Simulation summary

Al1 Ca2 N1 S2 in Cmc2$_{1}$
functional: mTASK
calculated smallest direct gap: 5.053 eV

Ba2CdSe2F2 in P-4m2
functional: hybrid DFT (HSE06)
calculated smallest direct gap: 2.894 eV
median energy of the optical transitions: 6.702 eV

ordered Mg$_{0.25}$Zn$_{0.75}$Se$_{0.5}$Te$_{0.5}$ in Cmm2
functional: evGW0@r2SCAN
calculated smallest direct gap: 2.473 eV

As3 Na1 Zn4 in R$\bar{3}$m, +0.8% uniaxial strain parallel to [11$\bar{2}$0]
functional: hybrid DFT (HSE06)
calculated smallest direct gap: 0.762 eV
energy relative to the unstrained cell: 0.449 meV/atom
uniaxial stress, positive in tension: 0.822 GPa

Ga7P2As4Sb in R3m
functional: HISS
calculated smallest direct gap: 0.856 eV

ordered Hg$_{0.5}$Zn$_{0.5}$S in R3m
functional: HSE06@PBE
calculated smallest direct gap: 1.410 eV

cadmium iodide in R$\bar{3}$m
functional: LDA (VWN)
calculated smallest direct gap: 2.008 eV
lab value: CdI2 (P63mc): smallest direct gap = 3.8 eV (at an unstated temperature, by optical reflectivity, on a single crystal)

C$_{7}$H$_{8}$S in P2$_{1}$
functional: HSE06+D3(BJ)
calculated smallest direct gap: 4.750 eV

ordered Ga$_{0.25}$Al$_{0.75}$P$_{0.75}$As$_{0.25}$ in Pm
functional: B3PW91
calculated smallest direct gap: 2.582 eV

lithium aluminum selenide in I$\bar{4}$2d
functional: hybrid DFT (HSE06)
calculated smallest direct gap: 3.998 eV
lab value: LiAlSe2 (Pna21): band gap = 3.6 eV (powder, optical band gap)

Al1 In5 P4 Sb2 in Cm
functional: hybrid DFT (HSE06)
calculated smallest direct gap: 0.451 eV

C1 Ge10 Si1 Sn4 in P1, (001) biaxial strain, ε = -1.5%
functional: hybrid DFT (HSE06)
calculated smallest direct gap: 0.196 eV

Mg1 Pb1 Sn1 Te3 in P3m1, -1.5% uniaxial strain parallel to [0001]
functional: r2SCANh
calculated smallest direct gap: 1.049 eV

rubidium hexachlorostannate in Fm$\bar{3}$m, in the K$_{2}$SnCl$_{6}$ lattice
functional: HSE06@PBE
calculated smallest direct gap: 3.788 eV
lab value: unstrained Rb2SnCl6 (Fm-3m): optical gap = 4.42 eV (powder, diffuse reflectance)

silver aluminate in Pna2$_{1}$, +0.5% uniaxial strain parallel to [010]
functional: hybrid DFT (HSE06)
calculated smallest direct gap: 2.659 eV
median energy of the optical transitions: 10.03 eV

Cs2 Cu1 K1 Rb2 Sb2 in R$\bar{3}$m, (10$\bar{1}$0) biaxial strain, ε = +1%
functional: vdW-DF-cx
calculated smallest direct gap: 0.789 eV

C$_{13}$H$_{6}$S$_{12}$ in P$\bar{1}$, under an applied pressure of 0.5 GPa
functional: rVV10
calculated smallest direct gap: 0.919 eV

cyclododecasulfur (sulfur), (001) biaxial strain, ε = -1.5%
functional: evGW0@r2SCAN
calculated smallest direct gap: 3.896 eV

Ba1 O8 P2 Si1 in C2/m, (001) biaxial strain, ε = -0.8%
functional: mTASK
calculated smallest direct gap: 9.119 eV

Mo1 O6 Sc2 in I$\bar{4}$2m
functional: rMS-RPBEl
calculated smallest direct gap: 3.554 eV

delta-gallium selenide in P6$_{3}$mc, sheared by +3.6% between the [11$\bar{2}$0] and [0001] axes
functional: DFT (LDA)
calculated smallest direct gap: 0.806 eV
lab value: GaSe (P63mc): band gap = 3.0 eV (film, 2 layers, 77 K, scanning tunnelling spectroscopy)

lithium disulfide in P6$_{3}$/mmc
functional: hybrid DFT (HSE06)
calculated smallest direct gap: 2.302 eV

ordered Na$_{0.5}$Li$_{0.5}$ScS$_{2}$ in P3m1, under an applied pressure of 4 GPa
functional: sX-LDA
calculated smallest direct gap: 3.137 eV

ordered Sr$_{0.5}$Ca$_{0.5}$ZnCl$_{4}$ in I$\bar{4}$
functional: DD-r2SCANH
calculated smallest direct gap: 7.526 eV
median energy of the optical transitions: 12.58 eV

Ag1 F1 Pb1 Se1 in P4/nmm
functional: optB88-vdW
calculated smallest direct gap: 1.612 eV

Ge2 Hf1 N8 Si3 in Cc
functional: GW (G0W0 from PBEsol)
calculated smallest direct gap: 4.514 eV

Cd3ZnS2Te2 in R3m
functional: HISS+SOC
calculated smallest direct gap: 0.967 eV

ordered KTa$_{0.75}$Nb$_{0.25}$O$_{3}$ in Im$\bar{3}$m, (111) biaxial strain, ε = +2%
functional: r2SCAN-L
calculated smallest direct gap: 2.015 eV

ordered Ga$_{0.25}$Al$_{0.75}$P$_{0.5}$Sb$_{0.5}$ in Cm, (001) biaxial strain, ε = +3%
functional: hybrid DFT (HSE06)
calculated smallest direct gap: 0.721 eV
energy relative to the unstrained cell: 17.25 meV/atom
mean in-plane stress, positive in tension: 3.636 GPa

C$_{6}$H$_{4}$Br$_{2}$O$_{2}$S in Pc, (001) biaxial strain, ε = +1%
functional: r2SCAN+D3(BJ)-ATM
calculated smallest direct gap: 3.358 eV

CaBi2SiO6 in R3
functional: DD-r2SCANH
calculated smallest direct gap: 4.407 eV

Cu3PSe4 in Pmn21
functional: evGW0@r2SCAN
remark: doubtful: the result may owe much to the strain of another method's geometry
calculated smallest direct gap: 0.711 eV
lab value: band gap = 1.4 eV (powder, 295 K, diffuse reflectance)